Compound & Space group & System & lab value & Method & Remark & Result \\
\hline
LN-type ZnTiO$_{3}$ & - & tungsten dopant on a titanium site, 1 in every 8 substituted & undoped ZnTiO3 (R-3): band gap 3.1 eV & SOGGA11-X & - & calculated max. energy gap near E$_{F}$ 3.317 eV; net spin magnetic moment per cell 2 μ_B; maximum spin magnetic moment on a single atom 1.494 μ_B \\
Na$_{2}$GeHfSe$_{4}$ & P2/m & neutral germanium on the hafnium site, 32-atom host supercell & - & HSE06 & - & calculated max. energy gap near E$_{F}$ 1.541 eV; calculated energy gap between occupied and unoccupied states 0.000 eV \\
beta-Lu$_{2}$Si$_{2}$O$_{7}$ & - & rhodium dopant on a silicon site, 16.7% Rh-doped & undoped Lu2Si2O7 (C2/m): optical gap 7.15 eV (10 K, exciton peak in synchrotron VUV luminescence excitation) & HSE06 & - & calculated max. energy gap near E$_{F}$ 2.588 eV; calculated energy gap between occupied and unoccupied states 2.588 eV; net spin magnetic moment per cell 1 μ_B; maximum spin magnetic moment on a single atom 0.519 μ_B \\
InAlB$_{2}$P$_{4}$ & Pmm2 & neutral indium on the aluminum site, 32-atom host supercell & - & HLE17 & - & calculated max. energy gap near E$_{F}$ 1.197 eV; calculated energy gap between occupied and unoccupied states 1.197 eV \\
CaLa$_{2}$HfO$_{6}$ & R3 & - & - & HSE06 & - & calculated max. energy gap near E$_{F}$ 6.062 eV; calculated energy gap between occupied and unoccupied states 6.062 eV \\
In$_{3}$Al$_{2}$PSb$_{4}$ & Cm & - & - & r2SCANh & - & calculated max. energy gap near E$_{F}$ 1.063 eV; calculated energy gap between occupied and unoccupied states 1.063 eV \\
BaSi2-type BaGe$_{2}$ & - & - & band gap 1.0 eV (orthorhombic) & PBEsol & - & calculated max. energy gap near E$_{F}$ 0.397 eV; calculated energy gap between occupied and unoccupied states 0.397 eV \\
ZnAt2 & I-42d & - & - & revPBE0 & - & calculated max. energy gap near E$_{F}$ 3.678 eV; calculated energy gap between occupied and unoccupied states 3.678 eV \\
SnPt$_{3}$S$_{2}$Se$_{6}$ & - & ultrathin sheet & - & HSEsol+SOC & - & calculated max. energy gap near E$_{F}$ 1.675 eV; calculated energy gap between occupied and unoccupied states 1.675 eV \\
Mg$_{3}$CdZn$_{4}$S$_{8}$ & Cm & - & - & HSE06 & - & calculated max. energy gap near E$_{F}$ 3.345 eV; calculated energy gap between occupied and unoccupied states 3.345 eV \\
LiLa2FeO6 & R-3 & Ru substituting for Fe, 1 in 4 & - & PBEsol & not the ground state; doubtful & calculated max. energy gap near E$_{F}$ 0.521 eV \\
K$_{3}$Nb$_{2}$BiO$_{9}$ & P$\bar{3}$m1 & - & - & DD-r2SCANH & - & calculated max. energy gap near E$_{F}$ 2.933 eV; calculated energy gap between occupied and unoccupied states 2.933 eV \\
wurtzite-stannite Cu$_{2}$ZnSiS$_{4}$ & - & carbon dopant on a silicon site, 1 in every 4 substituted & undoped Cu2ZnSiS4 (orthorhombic, wurtzite-derived, Pmn21): band gap 3.04 eV & HSE06 & - & calculated max. energy gap near E$_{F}$ 2.436 eV; calculated energy gap between occupied and unoccupied states 2.436 eV \\
CsKZnSn & Amm2 & Ba substituting for K, 1 in 8 & - & r2SCAN & - & calculated max. energy gap near E$_{F}$ 0.349 eV; calculated energy gap between occupied and unoccupied states 0.000 eV \\
Mg$_{3}$Cd$_{2}$HgTe$_{6}$ & Cm & neutral mercury on the tellurium site (site 5 of 6), 36-atom host supercell & - & GW (G0W0@r2SCAN) & - & calculated max. energy gap near E$_{F}$ 1.850 eV; calculated energy gap between occupied and unoccupied states 1.850 eV \\
SrPb$_{2}$F$_{6}$ & Immm & - & - & DD-RSH-CAM & - & calculated max. energy gap near E$_{F}$ 7.866 eV; calculated energy gap between occupied and unoccupied states 7.866 eV \\
TiGeSe$_{6}$ & P$\bar{1}$ & - & - & r2SCAN+D3(BJ)-ATM & - & calculated max. energy gap near E$_{F}$ 0.585 eV; calculated energy gap between occupied and unoccupied states 0.585 eV \\
MgCdSTe & Pmm2 & neutral sulfur on the tellurium site, 32-atom host supercell & - & r2SCAN+D3(BJ)-ATM & - & calculated max. energy gap near E$_{F}$ 1.546 eV; calculated energy gap between occupied and unoccupied states 1.546 eV \\
MgHgS$_{2}$ & Pmc2$_{1}$ & - & - & RS-DDH & - & calculated max. energy gap near E$_{F}$ 2.307 eV; calculated energy gap between occupied and unoccupied states 2.307 eV \\
HfTiPtS$_{6}$ & P3m1 & neutral hafnium on the platinum site, 36-atom host supercell & - & r2SCAN & - & calculated max. energy gap near E$_{F}$ 0.587 eV; calculated energy gap between occupied and unoccupied states 0.587 eV \\
Ga8P5As3 & P1 & - & - & revM06 & - & calculated max. energy gap near E$_{F}$ 3.438 eV; calculated energy gap between occupied and unoccupied states 3.438 eV \\
ScSbNi$_{2}$O$_{6}$ & R3 & - & ordered moment 1.87 μB (for Ni, in a helical model with equal moments, at 1.7 K, by neutron diffraction, on a powder) & HSE06 & - & calculated max. energy gap near E$_{F}$ 4.411 eV; calculated energy gap between occupied and unoccupied states 4.411 eV; maximum spin magnetic moment on a single atom 1.699 μ_B \\
ZnP$_{2}$O$_{4}$H$_{4}$ & Pmma & sulfur dopant on an oxygen site (2-fold site), 1 in every 16 substituted & - & optPBE-vdW & - & calculated max. energy gap near E$_{F}$ 3.472 eV; calculated energy gap between occupied and unoccupied states 3.472 eV \\
MgC$_{2}$ & P4$_{2}$/mnm & tellurium dopant on a magnesium site, 12.5% Te-doped & - & HSE06 & - & calculated max. energy gap near E$_{F}$ 1.440 eV; calculated energy gap between occupied and unoccupied states 1.440 eV \\
Hf$_{2}$TiGeO$_{8}$ & P2/m & - & - & HSE06 & - & calculated max. energy gap near E$_{F}$ 3.878 eV; calculated energy gap between occupied and unoccupied states 3.878 eV \\
Sr2SnO4 & P42/ncm & Fe substituting for Sn, 1 in 4 & undoped Sr2SnO4 (Cmce): optical gap 4.6 eV (roughly, at an unstated temperature, by optical absorption) & PBEsol & doubtful & calculated max. energy gap near E$_{F}$ 0.478 eV \\
double perovskite Ca$_{2}$FeSbO$_{6}$ & - & neutral vacancy on the calcium sublattice, 40-atom host supercell & - & PBEsol & not the ground state; doubtful & calculated max. energy gap near E$_{F}$ 0.434 eV \\
KCr$_{3}$O$_{8}$ & P$\bar{1}$ & neutral vacancy on the chromium sublattice (4-fold site), 36-atom host supercell & - & HSE06 & - & calculated max. energy gap near E$_{F}$ 1.234 eV; calculated energy gap between occupied and unoccupied states 1.234 eV; net spin magnetic moment per cell 5 μ_B; maximum spin magnetic moment on a single atom 2.544 μ_B \\
β-TeO$_{3}$ & - & - & band gap 3.25 eV (VF3-type rhombohedral (phase I, beta-TeO3), powder) & HSE06 & - & calculated max. energy gap near E$_{F}$ 2.869 eV; calculated energy gap between occupied and unoccupied states 2.869 eV \\
Sn$_{2}$ZnO$_{3}$ & Pmn2$_{1}$ & - & - & TASK & - & calculated max. energy gap near E$_{F}$ 1.974 eV; calculated energy gap between occupied and unoccupied states 1.974 eV \\
Ga$_{5}$AlAsSb$_{5}$ & Pm & neutral aluminum on the gallium site (site 1 of 5), 24-atom host supercell & - & HSE06 & - & calculated max. energy gap near E$_{F}$ 0.555 eV; calculated energy gap between occupied and unoccupied states 0.555 eV \\
InAl2PAs2 & P3m1 & - & - & r2SCAN+D3(BJ) & - & calculated max. energy gap near E$_{F}$ 1.297 eV; calculated energy gap between occupied and unoccupied states 1.297 eV \\